t-O₂Zr | DFT (LDA) | theoretical minimum vertical band gap: 4.026 eV [expt.: O2Zr (tetragonal, P42/nmc): smallest direct gap = 5.87 eV (film, nanostructure, 5 nm layers in Al2O3 nanolaminate, Al2O3 absorption subtracted, optical transmission and reflection)]
CaAg [Cmcm] | WC (remark: doubtful: it includes the strain energy of another functional's geometry) | ΔH_f: -0.32 eV atom⁻¹ [expt.: formation enthalpy = -56 kJ/mol (alpha-TlI type, solution calorimetry)]
CHf₄N₃ [No. 166] | PET-MAD-S 1.6 (machine-learned potential) | atomic volume: 11.9 Å³/atom
Br₁₂LiNaNb₂ [No. 7], Te(Br) (site 4 of 12), substitution level 1/24 | r2SCAN+D3(BJ) (remark: doubtful: it includes the strain energy of another functional's geometry) | substitution energy: 2.40 eV
MoS₃SeW [No. 6], free-standing 2D crystal, number of layers: 3 | optB86b-vdW | m_h* (harmonic average over directions): 0.992 m₀
diamond cubic Si, (001)-oriented surface, slab thickness 13.6 Å, H-passivated | DFT-PBE (remark: doubtful: it includes the strain energy of another functional's geometry) | surface energy referenced to the bulk and molecular H₂: 0.457 J m-2
InO₇ScSi₂ [No. 5] | DFT (r2SCAN) (remark: doubtful: it includes the strain energy of another functional's geometry) | alloy formation enthalpy from the C2/m parent compounds In₂Si₂O₇ and Sc₂Si₂O₇: 3.100 meV per atom
2H-MoTe₂ | DFT (LDA) | theoretical minimum vertical band gap: 1.108 eV [expt.: smallest direct gap = 1.06 eV (roughly, as the A exciton's energy, at an unstated temperature, by spectroscopic ellipsometry, on exfoliated multilayer flakes)]
GeO₈Si₂Sn [No. 1] | RPBE (remark: doubtful: it includes the strain energy of another functional's geometry) | alloy formation enthalpy from the C2 parent compounds GeSiO₄ and SnSiO₄: -0.472 meV per atom
AsF₄N₂P [No. 8], C(N) (site 1 of 2), substitution level 1/6 | DFT (LDA) | theoretical largest energy gap near the Fermi level: 2.458 eV | theoretical gap between the highest occupied and lowest unoccupied levels: 0.631 eV
TiSi [Cmmm], (010) surface, 6.2 Å film | DFT (r2SCAN) | workfunction: 3.58 eV
high-temperature clinoenstatite (MgO₃Si), (001)-oriented surface, 5.0 Å thick film | SevenNet-0 (machine-learned potential) | E_surf: 1.04 J m-2